Computed values

r2SCAN gives SrCaMgSi$_{2}$O$_{7}$ [Cmm2] an average volume per atom of 13.2 A^3/atom.
r²SCAN+rVV10 gives Cu$_{2}$S$_{3}$ [C2] a calculated density of 4.67 g cm⁻³, a formation energy with respect to competing phases of 163 meV per atom and a cohesive energy of 3.58 eV per atom.
r²SCAN+U+rVV10 predicts that Cu4URuV6O24 [P21/c] has a heat of formation of -1.94 eV per atom.
r2SCAN gives the (10$\bar{1}$) surface plane of Mg$_{5}$ZnO$_{6}$ [C2/m] an ionization energy of 5.04 eV.
r²SCAN+U+rVV10 predicts that ZnMo$_{3}$F$_{20}$ [P$\bar{1}$] has an average volume per atom of 13.2 A^3/atom.
r2SCAN gives the (001) surface plane of SrCu$_{9}$Si$_{4}$ [I4/mcm] a specific surface energy of 1.36 J m-2.
HSE06 predicts that Ruddlesden–Popper SrDy$_{2}$Al$_{2}$O$_{7}$ (remark: 4f levels left out) has a calculated E$_{g}$ of 5.52 eV.
r²SCANh gives RaZn$_{7}$Sc$_{16}$O$_{32}$ [Cm] a calculated density of 4.65 g cm⁻³ and a formation energy with respect to competing phases of 114 meV per atom.
revTPSS gives MoAg$_{55}$Al$_{8}$ [P4/mmm] a heat of formation of -0.03 eV per atom.
Experimentally, NaTl (Fd-3m) has a volume of 26.19 Å³/atom (diffraction). r2SCAN predicts that NaTl [P4/mmm] has an average volume per atom of 27.2 A^3/atom.
r²SCAN+rVV10 predicts that the (010) surface of Sr2MgSe3 [Cmc21] has a specific surface energy of 0.43 J m-2.
r²SCAN+rVV10 gives the (001) surface plane of LiInZr$_{2}$S$_{6}$ [I4$_{1}$/amd] a specific surface energy of 0.58 J m-2.
r2SCAN gives Ca$_{4}$Ga$_{2}$As$_{2}$S$_{3}$ [R$\bar{3}$m] a B$_{0}$ of 62 GPa.
r²SCAN+U predicts that Na$_{9}$Ni$_{5}$Sn$_{5}$O$_{19}$ [P1] has a calculated density of 5.41 g cm⁻³ and a formation energy with respect to competing phases of 31 meV per atom.
r²SCAN+U predicts that the (001) surface plane of LiSr$_{6}$La$_{2}$V$_{3}$O$_{16}$ [C2/m] has an anion-site hydrogen adsorption energy ΔE$_{ads}$ of -1.13 eV.
HSE06 predicts that LaMg$_{2}$PN$_{4}$ [I$\bar{4}$2m] has a heat of formation of -1.08 eV per atom.